Computed values

With PET-OMat-S (machine-learned potential), we obtain for KSnH3 (Pm-3m) (remark: without LO-TO splitting) a highest phonon wavenumber at q = 0 (without LO–TO splitting) of 530 cm⁻¹. With PET-MAD-S 1.6 (machine-learned potential), we obtain for trigonal AlGaN2 (P3m1, no. 156) ((11-20) in-plane biaxial strain of -3%) (remark: without LO-TO splitting) a highest phonon wavenumber at q = 0 (without LO–TO splitting) of 756 cm⁻¹. Calculations on trigonal GaAlNP (P3m1, no. 156) (ε = +2.4% along [11-20], all other strain components zero) with PET-OMat-S (machine-learned potential) (remark: without LO-TO splitting) yield a highest phonon wavenumber at q = 0 (without LO–TO splitting) of 637 cm⁻¹. With PET-MAD-S 1.6 (machine-learned potential), we obtain for zincblende tantalum(IV) carbide (applied [001]–[110] shear of +2.25%) (remark: without LO-TO splitting) a highest phonon wavenumber at q = 0 (without LO–TO splitting) of 643 cm⁻¹. With PBEsol, we obtain for a two-dimensional crystal of TiSe2 (titanium(IV) selenide) (under an in-plane biaxial strain of -1.5%) (remark: without LO-TO splitting) a highest phonon wavenumber at q = 0 (without LO–TO splitting) of 319 cm⁻¹. With Stillinger-Weber (force field), we obtain for Hg2SeTe (P-4m2) (-4.5% uniaxial strain along [001], other dimensions held) (remark: without LO-TO splitting) a highest phonon wavenumber at q = 0 (without LO–TO splitting) of 213 cm⁻¹. Calculations on trigonal Cu3Zn3OS5 (P3m1, no. 156) with LDA (remark: without LO-TO splitting) yield a highest phonon wavenumber at q = 0 (without LO–TO splitting) of 670 cm⁻¹. Calculations on Cu3N (Pm-3m) (-2.4% uniaxial strain along [001]) with PBEsol (remark: without LO-TO splitting) yield a highest phonon wavenumber at q = 0 (without LO–TO splitting) of 779 cm⁻¹. When Cu3N (cubic anti-ReO3, Pm-3m) is measured, the highest zone-centre phonon is 629.1 cm⁻¹ (film, FTIR reflectivity and transmissivity). Calculations on trigonal Mg2HgS2Se (P3m1, no. 156) (with the lattice vectors of Cd2HgS2Se) with PBEsol (remark: without LO-TO splitting) yield a highest phonon wavenumber at q = 0 (without LO–TO splitting) of 306 cm⁻¹. With PBEsol, we obtain for NiAs-type nickel bismuthide (remark: without LO-TO splitting) a highest phonon wavenumber at q = 0 (without LO–TO splitting) of 222 cm⁻¹. With WC, we obtain for rhombohedral KBaI3 (R-3, no. 148) (remark: without LO-TO splitting) a highest phonon wavenumber at q = 0 (without LO–TO splitting) of 110 cm⁻¹. Calculations on naquite (iron monosilicide) (under biaxial strain of +1.6% in the (001) plane, other dimensions fixed) with PBEsol (remark: without LO-TO splitting) yield a highest phonon wavenumber at q = 0 (without LO–TO splitting) of 462 cm⁻¹. When unstrained FeSi (cubic B20, P213) is measured, the highest zone-centre phonon is 454 cm⁻¹ (single crystal, 4 K, far-infrared reflectivity).